{"compound": "zinc-blende cadmium sulfide", "system": "phosphorus replacing sulfur (PS), 1-in-16 replacement", "method": "DFT (PBE)", "unit-cell edge length a [Å]": 5.938, "average nearest-neighbor distance at the 4-coordinate dopant site [Å]": 2.522, "relative change in mean atomic volume [%]": 0.033}
{"compound": "Al6PAs3Sb2", "space_group": "P1, No. 1", "system": "selenium replacing arsenic (SeAs) (site 3 of 3), 1-in-9 replacement", "method": "DFT (PBE)", "unit-cell edge length a [Å]": 4.139, "b lattice parameter [Å]": 8.328, "c lattice constant [Å]": 9.218, "average nearest-neighbor distance at the 4-coordinate dopant site [Å]": 2.606, "relative change in mean atomic volume [%]": 0.175}
{"compound": "CoAl7", "space_group": "P-6m2, No. 187", "method": "DFT (PBEsol)", "unit-cell edge length a [Å]": 2.806, "c lattice constant [Å]": 17.78}
{"compound": "ordered TiSi0.75Ge0.25", "space_group": "Fmmm, No. 69", "system": "aluminum replacing silicon (AlSi) (next to 4 Si and 8 Ti), doped with 8.33% aluminum", "method": "DFT (r2SCAN)", "unit-cell edge length a [Å]": 7.375, "b lattice parameter [Å]": 7.647, "c lattice constant [Å]": 8.434, "average nearest-neighbor distance at the 12-coordinate dopant site [Å]": 2.775, "relative change in mean atomic volume [%]": 0.113}
{"compound": "oP10-iron tetraboride", "method": "DFT (PBEsol)", "unit-cell edge length a [Å]": 4.480, "b lattice parameter [Å]": 5.274, "c lattice constant [Å]": 2.992, "ρ_calc [g/cm3]": 4.655, "average nearest-neighbour interatomic distance [Å]": 1.760, "minimum nearest-neighbour distance [Å]": 1.701, "experimental value": "a = 4.579, b = 5.298, c = 2.999 Å (diffraction, on the paper's own axes)"}
{"compound": "GeSi13", "space_group": "P1, No. 1", "system": "boron replacing silicon (BSi) (site 2 of 13), 1-in-26 replacement", "method": "DFT (PBEsol)", "unit-cell edge length a [Å]": 3.799, "b lattice parameter [Å]": 6.601, "c lattice constant [Å]": 11.47, "average nearest-neighbor distance at the 4-coordinate dopant site [Å]": 2.058, "relative change in mean atomic volume [%]": -3.341}
{"compound": "wurtzite MgTe", "space_group": "P63mc", "system": "Al substituting for Mg, 1 in 18", "method": "DFT (PBE)", "unit-cell edge length a [Å]": 4.616, "c lattice constant [Å]": 7.487, "average nearest-neighbor distance at the 4-coordinate dopant site [Å]": 2.812, "relative change in mean atomic volume [%]": 0.205}
{"compound": "ordered Ge1.5Si1.5N4", "space_group": "R-3m, No. 166", "method": "DFT (PBEsol)", "unit-cell edge length a [Å]": 5.633, "c lattice constant [Å]": 13.88, "ρ_calc [g/cm3]": 5.409, "average nearest-neighbour interatomic distance [Å]": 1.885, "Ge–neighbour distance averaged over the 4 closest atoms [Å]": 1.905}